Simulation summary

## trigonal TiHf2GeC4 (No. 156)
r²SCAN results
remark: doubtful
lattice thermal conductivity parallel to c (300 K): 11.80 W/m-K

## trigonal GaAlCu2O4 (No. 164), 1/1 SL
GGA-PBEsol results
remark: doubtful: two programs disagree under PBEsol
lattice thermal conductivity parallel to c (300 K): 46.27 W/m-K

## tetragonal Sr2TeF2 (No. 139)
r²SCAN results
remark: doubtful: two programs disagree under PBEsol
lattice thermal conductivity parallel to c (300 K): 3.014 W/m-K

## rhombohedral Cd4SSeTe2 (No. 160)
r²SCAN results
remark: doubtful
lattice thermal conductivity parallel to c (300 K): 2.887 W/m-K

## hexagonal MgCN2 (No. 194), [1-100], [11-20] shear strain component = +1.5%
GGA-PBEsol results
remark: doubtful
lattice thermal conductivity parallel to c (300 K): 17.39 W/m-K

## tetragonal ordered Ge0.25Si0.75 (No. 115)
GGA-PBEsol results
remark: doubtful: two programs disagree under PBEsol
lattice thermal conductivity parallel to c (300 K): 64.75 W/m-K
measured: Ge0.25Si0.75 (alloy, amorphous): thermal conductivity = 0.76 W/(m K) (298 K, sputtered film, out-of-plane)

## rhombohedral Ti2Ge3C5 (No. 160)
r²SCAN results
remark: doubtful
lattice thermal conductivity parallel to c (300 K): 42.88 W/m-K

## tetragonal ordered Sn0.25Si0.75 (No. 115)
r²SCAN results
remark: doubtful
lattice thermal conductivity parallel to c (300 K): 48.36 W/m-K

## CuAu-ordered Ga0.5Al0.5As, under 2 GPa pressure
GGA-PBEsol results
remark: doubtful: two programs disagree under PBEsol
lattice thermal conductivity parallel to c (300 K): 36.91 W/m-K
measured: Ga0.5Al0.5As (alloy, F-43m) at ambient pressure: thermal conductivity = 11 W/(m K) (alloy)

## rhombohedral GaS (No. 166)
r²SCAN+D3(BJ) results
remark: doubtful: two programs disagree under rev-vdW-DF2
lattice thermal conductivity parallel to c (300 K): 2.362 W/m-K
measured: GaS (P63/mmc): thermal conductivity = 10 W/(m K) (single crystal, in the basal plane, 295 K, steady-state heat flow)

## 3R-WS2 (R3m)
r²SCAN+D3(BJ) results
remark: doubtful: two programs disagree under rev-vdW-DF2
lattice thermal conductivity parallel to c (300 K): 3.762 W/m-K
measured: WS2 (P63/mmc): thermal conductivity = 2.9 W/(m K) (along c, 295 K, frequency-domain thermoreflectance)

## trigonal Al4GaInN6 (No. 156)
r²SCAN results
remark: doubtful
lattice thermal conductivity parallel to c (300 K): 38.43 W/m-K